Computed values

* BiO₂ in C2/c, #15: BEEF-vdW Debye temperature Θ_D from the average sound velocity 246.5 K
* Ga₃PAs₂ in I-4m2, #119: DFT (PBEsol) Debye temperature Θ_D from the average sound velocity 361.6 K
* MgLi₂Cl₂Br₂ in Cmmm, #65: DFT (PBEsol) Debye temperature Θ_D from the average sound velocity 255.1 K
* CuAgRh₄ in Amm2, #38, on the lattice of Co4AgCu: DFT (r2SCAN) Debye temperature Θ_D from the average sound velocity 422.7 K
* Al₂In₂CaSrTe₈ in P422, #89: DFT (PBEsol) Debye temperature Θ_D from the average sound velocity 178.8 K
* AlCu₃Ta in Cmcm, #63: DFT (r2SCAN) Debye temperature Θ_D from the average sound velocity 347.1 K
* Mn3Sn in Pm-3m: DFT (PBEsol) (remark: not the ground state) Debye temperature Θ_D from the average sound velocity 302.8 K
* Li4ZrS4 in I-42m: DFT (r2SCAN) Debye temperature Θ_D from the average sound velocity 311.5 K
* Zn₃FeZr₂ in P6₃/mmc, #194: DFT (PBEsol) Debye temperature Θ_D from the average sound velocity 374.9 K
* VAu in P4/mmm: optPBE-vdW (remark: not the ground state; doubtful) Debye temperature Θ_D from the average sound velocity 272.2 K
* Ba2ULi2S5 in C2/m: DFT (PBEsol) Debye temperature Θ_D from the average sound velocity 256.5 K
* Sn₂Cd₂Sr in P2₁/m, #11, on the lattice of SrZn2Sn2: DFT (r2SCAN) Debye temperature Θ_D from the average sound velocity 223.8 K
* Rb3K2LiSb2 in R-3m: hybrid DFT (HSE06) Debye temperature Θ_D from the average sound velocity 135.8 K
* C₄H₁₄I₂CoN₂O₆ in P2₁/c, #14: DFT (r2SCAN) Debye temperature Θ_D from the average sound velocity 228.3 K
* CeNF in R-3m, #166: DFT (r2SCAN) Debye temperature Θ_D from the average sound velocity 420.6 K
* Cd₃Mg₂S₄Se in I-4m2, #119: DFT (PBEsol) Debye temperature Θ_D from the average sound velocity 238.2 K
* InSr in R-3m, #166, started as R-3m: HSE12s Debye temperature Θ_D from the average sound velocity 179.3 K
* Al2SSeTe in Cm, on the lattice of Ga2SSeTe: hybrid DFT (HSE06) Debye temperature Θ_D from the average sound velocity 252.3 K
* CoReTi₄ in Cmmm, #65: DFT (r2SCAN) Debye temperature Θ_D from the average sound velocity 414.9 K
* Ti10PdPt in C2/m: DFT (PBEsol) Debye temperature Θ_D from the average sound velocity 312.6 K
* SrCa3Rh2Ag2N2 in Fmmm: HSE12s Debye temperature Θ_D from the average sound velocity 330.5 K
* AlV₂ in I4/mmm, #139, on the lattice of Nb2Al: DFT (r2SCAN) Debye temperature Θ_D from the average sound velocity 434.8 K
* K2AlH5 in P4/mmm: vdW-DF-cx Debye temperature Θ_D from the average sound velocity 437.0 K
* Ga₃Ti₅ in Cmmm, #65: DFT (PBEsol) Debye temperature Θ_D from the average sound velocity 397.7 K
* La₃S₄ in Cmmm, #65: DFT (r2SCAN) Debye temperature Θ_D from the average sound velocity 281.2 K; vs measured: La3S4 (I-43d): Debye temperature = 227 K (calorimetric, low-temperature heat capacity)
* BiInPd₂Zr₂ in I-42d, #122: DFT (r2SCAN) Debye temperature Θ_D from the average sound velocity 286.9 K
* Zn₆CoIr in Pmm2, #25: DFT (r2SCAN) Debye temperature Θ_D from the average sound velocity 317.1 K
* Mg₂Pb₄Se₅Te in P-3m1, #164: hybrid DFT (HSE06) Debye temperature Θ_D from the average sound velocity 222.5 K
* Ga5InN6 in Pmm2: GFN1-xTB (tight binding) Debye temperature Θ_D from the average sound velocity 410.0 K
* Y₂O in P-3m1, #164: DFT (PBEsol) Debye temperature Θ_D from the average sound velocity 308.4 K
* PbCa₂Ba in Cmcm, #63: AM05 Debye temperature Θ_D from the average sound velocity 165.4 K
* La3CdO4 in Pm-3m: DFT (r2SCAN) Debye temperature Θ_D from the average sound velocity 309.2 K